Calculated properties

## tetragonal InTlTe2
PBE results
lattice parameter a: 8.713 angstrom
c-axis lattice parameter: 7.315 angstrom
calculated density: 6.870 g cm⁻³
mean nearest-neighbor separation: 3.060 angstrom
mean interatomic distance between indium and its 4 nearest neighbouring atoms: 2.861 angstrom
measured: a = 8.48, c = 7.189 Å (tetragonal TlSe-type (B37), powder, X-ray diffraction)

## MoWTe4 [P-3m1], scandium-on-molybdenum substitution (ScMo), doped with 16.7% scandium
rev-vdW-DF2 results
lattice parameter a: 3.563 angstrom
c-axis lattice parameter: 28.07 angstrom
average distance from the impurity site to the 6 nearest atoms: 2.840 angstrom
lattice volume change on a per-atom basis: 1.198 %

## CdSb4 [P21/c]
PBE results
lattice parameter a: 6.223 angstrom
cell length b: 6.027 angstrom
c-axis lattice parameter: 9.052 angstrom
calculated density: 5.864 g cm⁻³
mean nearest-neighbor separation: 2.877 angstrom
lattice angle β of the conventional cell: 90.60 deg

## InYN2 [R-3m], carbon-on-nitrogen substitution (CN), 1/14 substitution
PBEsol results
lattice parameter a: 3.423 angstrom
c-axis lattice parameter: 15.93 angstrom
average distance from the impurity site to the 6 nearest atoms: 2.399 angstrom
lattice volume change on a per-atom basis: 0.747 %

## monoclinic HfO2 [P21/c], Sc substituting for Hf, 1 in 8
r²SCAN results
lattice parameter a: 5.138 angstrom
cell length b: 5.144 angstrom
c-axis lattice parameter: 5.263 angstrom
average distance from the impurity site to the 7 nearest atoms: 2.177 angstrom
lattice volume change on a per-atom basis: 0.344 %

## SnGe2Si3N8 [Pm], aluminum-on-silicon substitution (AlSi) (site 1 of 3), 1/6 substitution
r²SCAN results
lattice parameter a: 7.881 angstrom
cell length b: 3.058 angstrom
c-axis lattice parameter: 7.984 angstrom
average distance from the impurity site to the 4 nearest atoms: 1.849 angstrom
lattice volume change on a per-atom basis: 1.966 %

## In2Ga4As5Sb [P3m1]
r²SCAN results
lattice parameter a: 4.162 angstrom
c-axis lattice parameter: 20.55 angstrom

## PtSn3S6Se2 [P1], iodine-on-selenium substitution (ISe) (next to 1 Pt and 2 Sn), 1/4 substitution
PBE+D3(BJ) results
lattice parameter a: 3.703 angstrom
cell length b: 6.394 angstrom
c-axis lattice parameter: 12.04 angstrom
average distance from the impurity site to the 3 nearest atoms: 2.949 angstrom
lattice volume change on a per-atom basis: 3.152 %

## B3 AlP
PBEsol results
lattice parameter a: 5.467 angstrom
measured: a = 5.463 Å (zincblende, 300 K)

## Cd2AsCl [P3m1]
PBEsol results
lattice parameter a: 4.434 angstrom
c-axis lattice parameter: 6.737 angstrom
calculated density: 4.854 g cm⁻³
mean nearest-neighbor separation: 2.605 angstrom
shortest interatomic distance: 2.541 angstrom

## GeSiO4 [C2221], N substituting for O (site 1 of 2), 1 in 16
r²SCAN results
lattice parameter a: 7.056 angstrom
cell length b: 7.098 angstrom
c-axis lattice parameter: 6.920 angstrom
average distance from the impurity site to the 2 nearest atoms: 1.770 angstrom
lattice volume change on a per-atom basis: 0.809 %

## Ni2AgSn [Fm-3m]
PBE results
lattice parameter a: 6.192 angstrom

## Y2GaInN4 [P-42m]
PBE results
lattice parameter a: 5.086 angstrom
c-axis lattice parameter: 4.962 angstrom

## BiSeI [Pnma], arsenic-on-selenium substitution (AsSe), doped with 12.5% arsenic
PBE+D3(BJ) results
lattice parameter a: 8.666 angstrom
cell length b: 4.199 angstrom
c-axis lattice parameter: 10.46 angstrom
average distance from the impurity site to the 3 nearest atoms: 2.814 angstrom
lattice volume change on a per-atom basis: -0.467 %

## MoTiLa2N4 [P-6m2], carbon-on-nitrogen substitution (CN) (next to 3 La, 1 N and 3 Ti), 1/16 substitution
PBEsol results
lattice parameter a: 3.164 angstrom
c-axis lattice parameter: 11.68 angstrom
average distance from the impurity site to the 7 nearest atoms: 2.322 angstrom
lattice volume change on a per-atom basis: 0.637 %

## thortveitite-type In2Si2O7
PBE results
lattice parameter a: 6.716 angstrom
cell length b: 8.744 angstrom
c-axis lattice parameter: 4.757 angstrom
measured: a = 6.626, b = 8.604, c = 4.707 Å (single crystal, 300 K, single-crystal X-ray diffraction, on the paper's own axes)

## GaCuSSe [P3m1]
PBE results
lattice parameter a: 3.938 angstrom
c-axis lattice parameter: 6.412 angstrom
calculated density: 4.712 g cm⁻³
mean nearest-neighbor separation: 2.355 angstrom
shortest interatomic distance: 2.324 angstrom

## Sn2Nb3Ta3 [Pmm2], zirconium-on-tantalum substitution (ZrTa) (site 2 of 2), doped with 8.33% zirconium
PBEsol results
lattice parameter a: 5.218 angstrom
cell length b: 5.327 angstrom
c-axis lattice parameter: 5.272 angstrom
average distance from the impurity site to the 14 nearest atoms: 3.084 angstrom
lattice volume change on a per-atom basis: 0.741 %

## ZnCd2O3 [P-3m1]
PBEsol results
lattice parameter a: 3.210 angstrom
c-axis lattice parameter: 7.969 angstrom
calculated density: 7.896 g cm⁻³
mean nearest-neighbor separation: 2.252 angstrom
mean interatomic distance between cadmium and its 6 nearest neighbouring atoms: 2.336 angstrom

## NbTaS2Te2 [P-6m2], bromine-on-tellurium substitution (BrTe), doped with 25% bromine
PBE+D3(BJ) results
lattice parameter a: 3.383 angstrom
c-axis lattice parameter: 12.93 angstrom
average distance from the impurity site to the 3 nearest atoms: 2.642 angstrom
lattice volume change on a per-atom basis: -1.030 %

## VW3S4Se4 [P-6m2], iodine-on-selenium substitution (I_Se) (site 2 of 2), doped with 8.33% iodine
PBE+D3(BJ) results
lattice parameter a: 3.218 angstrom
c-axis lattice parameter: 24.63 angstrom
average distance from the impurity site to the 3 nearest atoms: 2.748 angstrom
lattice volume change on a per-atom basis: 0.573 %

## Cu3TeS3Cl [R3m]
r²SCAN results
lattice parameter a: 7.344 angstrom
c-axis lattice parameter: 10.29 angstrom
measured: a = 7.35, c = 10.387 Å (diffraction)

## Bi2Pb2Te5 [P-3m1], gallium-on-lead substitution (GaPb), doped with 12.5% gallium
r²SCAN+rVV10 results
lattice parameter a: 4.461 angstrom
c-axis lattice parameter: 18.26 angstrom
average distance from the impurity site to the 3 nearest atoms: 2.609 angstrom
lattice volume change on a per-atom basis: -0.675 %

## Hf2WTiO8 [Cmmm], Ta substituting for Hf, 1 in 4
LDA results
lattice parameter a: 6.646 angstrom
cell length b: 6.743 angstrom
c-axis lattice parameter: 6.079 angstrom
lattice volume change on a per-atom basis: -0.516 %